Calculated properties

| Compound | Space group | Case | experiment | Functional | Theoretical VBM–CBM gap [eV] |
|---|---|---|---|---|---|
| 4H-tin disulfide | P63mc | at 1.5 GPa | SnS2 (4-layer polytype, P63mc) at ambient pressure: band gap = 2.22 eV (optical absorption) | MVS | 1.8 |
| SSeZr | P3m1 | at 1.5 GPa | SSeZr (P-3m1): band gap = 1.46 eV (single crystal, n-type, approximate) | PBE0 | 1.8 |
| MoTaTi2W2 | Amm2 | - | - | PBEsol | 0.0 |
| Fe5Mn | P2/m | - | - | HSE06 | 0.0 |
| BaS2Sc2Se2 | Cccm | - | - | LAK | 2.7 |
| InLuSe2 | R3m | -1% biaxial strain in the (0001) plane | - | HSE06 | 1.0 |
| Cr5MoSi2 | P-4m2 | - | - | HSE12s+SOC | 0.0 |
| AsGeK | R3m | - | - | HSE06 | 1.0 |
| AlAuMo | I4mm | - | - | HSE06 | 0.0 |
| Cl5K2OW | I4mm | on the lattice of Rb2WOCl5 | - | HSE06 | 0.0 |
| AuMgY2 | P4/mmm | - | - | HISS | 0.0 |
| ordered Mg0.4Cd0.4Hg0.2Te | R3m | - | - | HISS+SOC | 1.3 |
| AlS3Si | P-31m | - | - | r2SCAN+D3(BJ) | 2.6 |
| AgLaZn2 | Fm-3m | - | - | r²SCAN | 0.0 |
| ordered Cd0.5Zn0.5S0.75Te0.25 | R3m | -2% biaxial strain in the (0001) plane | - | LDA | 0.0 |
| B2PAs | P-4m2 | -1.5% biaxial strain in the (100) plane | - | r²SCAN | 1.1 |
| CsLaSe2 | P-3m1 | on the lattice of CsYSe2 | - | HSE06 | 2.7 |
| rock-salt strontium oxide | Fm-3m | at 16 GPa | SrO (Fm-3m) at ambient pressure: band gap = 5.7 eV | HSE06@PBE | 4.9 |
| Pb3Sn2SeTe4 | R3m | - | - | r2SCAN0 | 1.1 |
| InLu2Mg2Y | P3m1 | - | - | MS-PBEl | 0.0 |
| Ga7AlAs7Bi | R3m | - | - | HSE06 | 0.0 |
| Na2Se4SnZn | I-42m | - | - | TASK | 1.9 |
| magnesium cyanamide (MgCN2) | P63/mmc | +6.75% shear strain between [1-100] and [0001] | - | HSE06 | 5.1 |
| Cu2Bi2O2SSe | P4mm | +2.4% uniaxial strain along [001] | unstrained BiCuOS0.5Se0.5 (alloy, P4/nmm): band gap = 0.89 eV (infrared diffuse reflectance) | r2SCAN+D4 | 0.8 |